Simulation summary

When Cu2InGaTe2Se2 in P1 is calculated with hybrid DFT (HSE06), the volume is 26 Å³ per atom.
We ran DFT (r2SCAN) on WSi₂C₃ in P3m1, no. 156 and found that its volume is 11 Å³ per atom.
We ran DFT-PBEsol on InGa₂N₃ in Imm2, no. 44 (+2% biaxial strain in the (100) plane) and found that its volume is 13 Å³ per atom.
When Mg3ZnO4 in Pmmm (at 4 GPa) is calculated with BLYP, the volume is 10 Å³ per atom.
When ordered Rb₂S₀.₅Se₀.₅ in P4/mmm, no. 123 (-0.5% biaxial strain in the (001) plane) is calculated with DFT (r2SCAN), the volume is 41 Å³ per atom.
When CaHg₂ZnS₄ in P3m1, no. 156 is calculated with PET-OMAD-S (machine-learned potential), the volume is 25 Å³ per atom.
We ran DFT (r2SCAN) on MgIn₂ZrN₄ in I4̄2m, no. 121 and found that its volume is 15 Å³ per atom.
When CaAg₂ in Imma, no. 74 (-1.5% biaxial strain in the (010) plane) is calculated with hybrid DFT (HSE06), the volume is 23 Å³ per atom. In experiments on unstrained CaAg2 (Imma), the volume is 23.05 Å³/atom (diffraction).
When BaCaPdGa in R3m is calculated with DFT-PBEsol, the volume is 32 Å³ per atom.
We ran DFT (r2SCAN) on 4H-carborundum (+2.4% uniaxial strain along [11-20]) and found that its volume is 11 Å³ per atom. In experiments on unstrained SiC (R3m), the volume is 10.35 Å³/atom (diffraction).
When Pb₂HgSn₃Se₆ in C2/m, no. 12 is calculated with DFT-PBEsol, the volume is 27 Å³ per atom.
When RbTaF₆ (rubidium hexafluorotantalate(V)) in Fm3̄m, no. 225 is calculated with PET-OMat-S (machine-learned potential), the volume is 27 Å³ per atom.
When SrHfO₃ (strontium hafnium oxide) in R3̄c, no. 167 is calculated with DFT-PBEsol, the volume is 14 Å³ per atom.
When Mg3PdGa2Al3 in P-62m is calculated with hybrid DFT (HSE06), the volume is 18 Å³ per atom.
We ran rVV10 on N₂SeS₂O₂ in C2/c, no. 15 (at 2 GPa) and found that its volume is 16 Å³ per atom.
When BeTe (beryllium telluride) in P4₂/mnm, no. 136 (at 2 GPa) is calculated with vdW-DF2, the volume is 24 Å³ per atom.
When MnFeAl₂ in P4/mmm, no. 123 is calculated with DFT-PBEsol, the volume is 12 Å³ per atom.
We ran MS-B86bl on LaTiPt₂Ge₂ in P3̄m1, no. 164 and found that its volume is 19 Å³ per atom.
When NbP₂ (niobium diphosphide) in C2/m, no. 12 is calculated with HISS, the volume is 16 Å³ per atom.
When GeC (germanium carbide) in R3̄m, no. 166 (-1.5% biaxial strain in the (10-10) plane) is calculated with DFT-PBEsol, the volume is 12 Å³ per atom.
We ran r²SCAN+D3(BJ) on ZrPtS₃Se in Cm, no. 8 and found that its volume is 21 Å³ per atom.
When anti-NiAs-type niobium(III) nitride (-1.6% uniaxial strain along [0001]) is calculated with DFT (r2SCAN), the volume is 11 Å³ per atom. Measurements on unstrained NbN (P63/mmc) find a volume of 10.55 Å³/atom (diffraction).
We ran r²SCAN+SOC on Ca₃PCl₃ in Cmmm, no. 65 and found that its volume is 26 Å³ per atom. In experiments on Ca3PCl3 (Pm-3m), the volume is 26.22 Å³/atom (diffraction).
We ran r²SCAN-L on 1T-palladium diselenide in P3̄m1, no. 164 (at 15 GPa) and found that its volume is 18 Å³ per atom. Measurements on PdSe2 (Pbca) at ambient pressure find a volume of 21.20 Å³/atom (diffraction).
When Sb₃AlNAs₃ in Cm, no. 8 is calculated with DFT-PBEsol, the volume is 24 Å³ per atom.
We ran MACE-MPA-0 (machine-learned potential) on NaSr₂SbO in P4/mmm, no. 123 and found that its volume is 25 Å³ per atom.
We ran DFT (r2SCAN) on rock-salt cadmium(II) selenide (+2% biaxial strain in the (001) plane) and found that its volume is 24 Å³ per atom. Measurements on unstrained CdSe (P63mc) find a volume of 28.05 Å³/atom (diffraction).
When rhombohedral boron nitride (-1% biaxial strain in the (0001) plane) is calculated with rev-vdW-DF2, the volume is 9 Å³ per atom. When unstrained BN (F-43m) is measured, the volume is 5.91 Å³/atom (diffraction).
We ran SOGGA on KBO₂ (potassium metaborate) in I4̄2d, no. 122 and found that its volume is 10 Å³ per atom. Experimentally, KBO2 (R-3c) has a volume of 14.37 Å³/atom (diffraction).
We ran mBEEF on ordered Hf₀.₅Zr₀.₅O₂ in I4̄m2, no. 119 and found that its volume is 14 Å³ per atom.
We ran hybrid DFT (HSE06) on LaScSe₂ in R3m, no. 160 and found that its volume is 24 Å³ per atom.
When V₂MoCr in Immm, no. 71 is calculated with HSE03, the volume is 13 Å³ per atom.